Calculated properties

Task: estimate the rev-vdW-DF2 result for Tl-2212 (Tl-2212).
Answer: spin magnetic moment of Cu 0.00 μ_B

Task: estimate the LDA result for type-I clathrate K$_{4}$Si$_{23}$.
Answer: P-wave velocity 7.83 km/s, shear wave velocity 4.66 km/s and T$_{Debye}$ 570 K
Measurements on it find a Debye temperature of 577 K (type-I clathrate).

Q: What does BLYP give for hexagonal perovskite Ba$_{3}$MgSb$_{2}$O$_{9}$?
A: The ε$_{∞}$ is 3.92.

Task: estimate the r2SCAN result for CuAl2-type dimanganese boride.
Answer: enthalpy of formation -0.27 eV per atom
In experiments on Mn2B (I4/mcm), the formation enthalpy is -91.6 kJ/mol, or -0.316 eV/atom (tetragonal, 298 K).

Q: What does PBEsol give for alpha-cerium dicarbide?
A: The lattice constant a is 3.707 Å and the unit-cell parameter c is 6.254 Å.
In experiments on CeC2 (I4/mmm), a = 3.878, c = 6.488 Å.

Q: What does r2SCAN+U give for orthorhombic samarium chromite?
A: The volume is 11.3 A^3/atom.
As measured, SmCrO3 (Pm-3m) has a volume of 11.50 Å³/atom (diffraction).

Q: What does PBE give for K$_{2}$EuGeSe$_{5}$ [P2$_{1}$/c] (remark: it relaxed far from the starting structure)?
A: The spin magnetic moment of Eu is 6.76 μ_B.

Q: What does r2SCAN+D3 give for L12 Fe$_{3}$Pt [Pm$\bar{3}$m]?
A: The spin magnetic moment of Fe is 3.09 μ_B and the spin magnetic moment of Pt is 0.39 μ_B.
As measured, it has an ordered moment of 2.7 μB (for Fe) and an ordered moment of 0.5 μB (Cu3Au type, for Pt, 4.2 K, atomically ordered).

Task: estimate the CAM-B3LYP result for orthorhombic calcium silicon nitride (r²SCAN-relaxed geometry).
Answer: calculated E$_{g}$^dir 7.85 eV
Measurements on it find an optical gap of 4.16 eV (orthorhombic, powder, diffuse reflection spectrum).

Task: estimate the B3LYP result for Rb$_{3}$Nb$_{2}$AsSe$_{11}$ [Cc].
Answer: enthalpy of formation -0.86 eV per atom

Task: estimate the rVV10 result for C15 LaIr$_{2}$.
Answer: enthalpy of formation -0.73 eV per atom

Task: estimate the PBEsol result for CsYCdSe$_{3}$ [Cmcm].
Answer: lattice constant a 4.219 Å, unit-cell parameter b 15.847 Å and unit-cell parameter c 10.973 Å
In experiments on CsYCdSe3 (Cmcm), a = 4.239, b = 15.819, c = 11.064 Å (153 K, diffraction, on the paper's own axes).

Task: estimate the LDA result for cubic perovskite barium zirconate.
Answer: enthalpy of formation -3.65 eV per atom
When it is measured, the formation enthalpy is -1779.4 kJ/mol.

Q: What does B3LYP give for monoclinic nickel tungstate?
A: The highest Γ-point phonon frequency including LO-TO splitting is 895 cm⁻¹.

Q: What does r2SCAN+rVV10 give for chalcopyrite CuInS2 [I-42d] (remark: the highest polar mode's)?
A: The frequency of the q = 0 transverse optical mode is 324 cm⁻¹.

Task: estimate the revPBE, Reuss's bound, as under hydrostatic pressure result for rutile (titanium dioxide).
Answer: K$_{0}$ 188 GPa
Measurements on it find a bulk modulus of 217.1 GPa (rutile, adiabatic).

Q: What does an optimally tuned hybrid with spin-orbit coupling give for NaBa$_{2}$Cu$_{3}$S$_{5}$ [C2/m] (r²SCAN-relaxed geometry)?
A: The calculated E$_{g}$^dir is 2.44 eV.

Task: estimate the HSE06+D3 result for orthorhombic calcium stannate.
Answer: lattice constant a 5.635 Å, unit-cell parameter b 7.819 Å and unit-cell parameter c 5.462 Å
Experiment gives CaSnO3 (Pnma) a = 3.92 Å (perovskite, cubic or pseudocubic perovskite cell, on the paper's own axes).

Task: estimate the TASK result for Li2ZnGe [F-43m] (on the r2SCAN structure).
Answer: calculated E$_{g}$^dir 1.62 eV

Task: estimate the r2SCAN+rVV10, corrected for spin-orbit coupling result for ilmenite sodium bismuthate.
Answer: enthalpy of formation -1.24 eV per atom

Q: What does HSE06+D3 give for wurtzite cadmium sulphide [P6$_{3}$mc]?
A: The lattice constant a is 4.114 Å and the unit-cell parameter c is 6.692 Å.
In experiments on it, a = 4.13, c = 6.69 Å (wurtzite).

Task: estimate the r2SCAN0 result for LiNbO3-type lithium tantalate.
Answer: enthalpy of formation -2.98 eV per atom
Experimentally, LiTaO3 (R3c) has a formation enthalpy of -1416 kJ/mol (rhombohedral, powder, 298 K, oxide melt solution calorimetry with thermochemical cycle).

Task: estimate the r2SCAN+rVV10 result for scheelite-type CaMoO4 [I41/a].
Answer: highest Γ-point phonon frequency including LO-TO splitting 920 cm⁻¹

Task: estimate the rVV10 result for LaOs4Sb12 [Im-3].
Answer: P-wave velocity 4.18 km/s, shear wave velocity 2.35 km/s and T$_{Debye}$ 262 K
Experiment gives it a Debye temperature of 270 K (single crystal, calorimetric, relaxation calorimetry).